Simulation summary

Mo1 S2 Se2 W1 in Pmma
functional: HSE06+D3
calculated energy band gap: 1.1 eV
experimental value: Mo1 S2 Se2 W1 (alloy, P63/mmc): optical gap = 1.74 eV (nanostructure, UV-Vis absorbance)

O6 Pb1 Ta2 in R-3m
functional: HSE06
calculated energy band gap: 4.5 eV

Ni3 O16 Zn10 in C2/m
functional: DD-RSH-CAM with spin-orbit coupling
calculated energy band gap: 2.7 eV

LiAgTiO3 in R3c
functional: HSE06
calculated energy band gap: 3.8 eV